DFT results

When NiCu₂ [Fm3̄m, No. 225] is calculated with PBEsol (remark: without LO-TO splitting), the highest Γ-point phonon frequency is 270 cm⁻¹.

We ran LDA on antifluorite Mg2Sn [Fm-3m] (at 2 GPa) (remark: without LO-TO splitting) and found that its highest Γ-point phonon frequency is 234 cm⁻¹. As measured, Mg2Sn (antifluorite, Fm-3m) at ambient pressure has a highest zone-centre phonon of 221 cm⁻¹ (ceramic, 300 K, Raman spectroscopy).

When RuNiAl₂ [P4/mmm, No. 123] is calculated with MACE-MPA-0 (machine-learned potential) (remark: without LO-TO splitting), the highest Γ-point phonon frequency is 375 cm⁻¹.

When HfZr [P6̄m2, No. 187] ((0001) biaxial strain, ε = +1%) is calculated with LDA (remark: without LO-TO splitting), the highest Γ-point phonon frequency is 144 cm⁻¹.

We ran PBE+D3(BJ) on Li₂AuGe [F4̄3m, No. 216] (lattice parameters set to Li₂AuSn values) (remark: without LO-TO splitting) and found that its highest Γ-point phonon frequency is 326 cm⁻¹.

When BaPbTi₂O₆ [Pmm2, No. 25] is calculated with PBEsol (remark: without LO-TO splitting), the highest Γ-point phonon frequency is 761 cm⁻¹.

When In₃AlGaN₅ [Cm, No. 8] is calculated with MACE-MPA-0 (machine-learned potential) (remark: without LO-TO splitting), the highest Γ-point phonon frequency is 671 cm⁻¹.

When TiSi [Cmmm, No. 65] (uniaxial [001] strain of -1.6%) is calculated with LDA (remark: without LO-TO splitting), the highest Γ-point phonon frequency is 386 cm⁻¹.

We ran PBEsol on a sheet of C (+2.4% biaxial strain in its plane) (remark: without LO-TO splitting) and found that its highest Γ-point phonon frequency is 1444 cm⁻¹.

We ran PET-OMAD-S (machine-learned potential) on HfSi₅C₆ [P3m1, No. 156] (remark: without LO-TO splitting) and found that its highest Γ-point phonon frequency is 903 cm⁻¹.

When InGa₂P₃ [P3m1, No. 156] ((112̄0) biaxial strain, ε = -1.2%) is calculated with PET-OMAD-S (machine-learned potential) (remark: without LO-TO splitting), the highest Γ-point phonon frequency is 371 cm⁻¹.

We ran PBE on LaScSb₂O₆ [R3m, No. 160] (remark: without LO-TO splitting) and found that its highest Γ-point phonon frequency is 695 cm⁻¹.

We ran PBE+D3(BJ) on WMoS₄ [P6̄m2, No. 187] (remark: without LO-TO splitting) and found that its highest Γ-point phonon frequency is 468 cm⁻¹.

When K₄CrPtF₁₂ [R3̄m, No. 166] is calculated with PET-OMat-S (machine-learned potential) (remark: without LO-TO splitting), the highest Γ-point phonon frequency is 630 cm⁻¹.

When LiCaAgAl [F4̄3m, No. 216] (P = 7.5 GPa) is calculated with PET-OMAD-S (machine-learned potential) (remark: without LO-TO splitting), the highest Γ-point phonon frequency is 357 cm⁻¹.

We ran CHGNet 0.3.0 (machine-learned potential) on Li₂BiNbO₆ [R3̄, No. 148] (remark: without LO-TO splitting) and found that its highest Γ-point phonon frequency is 741 cm⁻¹.